DFT results

LiBa4Bi3O12 [Im-3m], +2% uniaxial strain along [111], other dimensions held; HSE06 (remark: doubtful: two programs disagree under PBEsol); calculated electronic band gap 2.0 eV
ZnBaSi [No. 194], biaxially strained by +2.4% in the (10-10) plane; PBEsol+D3+SOC; calculated electronic band gap 0.0 eV
LaScO3 (lanthanum scandate) [No. 13]; HSE06; calculated electronic band gap 4.9 eV [expt.: LaScO3 (Pnma): band gap 6.0 eV (onset of optical conductivity)]
W7Ni [I4/mmm]; vdW-DF3-opt1; calculated electronic band gap 0.0 eV
SnCd2Cu4SiS2Se6 [No. 8], +3% strain along [001], no Poisson relaxation; r2SCAN0; calculated electronic band gap 2.0 eV
CuCo2Al3 [I4/mmm], +6.75% shear strain between [100] and [001]; LDA; calculated electronic band gap 0.0 eV
Rh4MnHf5 [No. 123]; HSE03; calculated electronic band gap 0.0 eV
AlGaInSe3 [No. 8], in the unit cell of InGaAlTe3; optB88-vdW; calculated electronic band gap 0.7 eV
Ga7N2P2Sb3 [No. 160]; r²SCAN; calculated electronic band gap 0.0 eV
Au4AgBa2Sb3 [No. 115], +2.25% strain along [110], no Poisson relaxation; optB88-vdW; calculated electronic band gap 0.0 eV
CrTi8 [No. 139]; BEEF-vdW; calculated electronic band gap 0.0 eV
ZnNi2Sc2 [No. 71], biaxially strained by -1.5% in the (010) plane; EV93; calculated electronic band gap 0.0 eV
MoTe2 (molybdenum ditelluride) [No. 12]; PBEsol+DMFT; calculated electronic band gap 0.0 eV [expt.: MoTe2 (phase not stated): band gap 1.0 eV (approximate)]
BiCeTe [No. 129], biaxially strained by -4.5% in the (100) plane; r²SCAN; calculated electronic band gap 0.0 eV
SiCl4 [I-43m], at 1 GPa; MN15-L; calculated electronic band gap 5.7 eV
AgSn2Te3 [Immm]; v2-sregTM; calculated electronic band gap 0.0 eV
SrCu6F8 [R-3], +0.75% biaxial strain in the (0001) plane; PBEsol; calculated electronic band gap 0.3 eV
1T-TiTe2 [P-3m1], -2% biaxial strain in the (11-20) plane; PBEsol+DMFT; calculated electronic band gap 0.0 eV [expt.: unstrained TiTe2 (P-3m1): band gap 0 eV (metallic, no gap)]
Al2Se3 [Pna21], +1.6% uniaxial strain along [100]; evGW0@r2SCAN; calculated electronic band gap 2.0 eV [expt.: unstrained Al2Se3 (wurtzite, P63mc): band gap 3.1 eV (298 K)]
NiCoTi2 [No. 139]; r²SCAN; calculated electronic band gap 0.0 eV
AlTiBr6 [No. 148]; r²SCAN (remark: doubtful: the run may have ended in a false, metastable or unconverged electronic or spin state); calculated electronic band gap 0.0 eV
Si2S3Se [No. 42], under 12 GPa; r²SCAN; calculated electronic band gap 0.0 eV
Cd6Cs3Rb3AsP5 [No. 157], -1.5% [1-100] uniaxial strain; revPBE0; calculated electronic band gap 1.5 eV
TiV2S4Se2 [No. 156], in the unit cell of V2CrS4Se2; HSE06; calculated electronic band gap 0.0 eV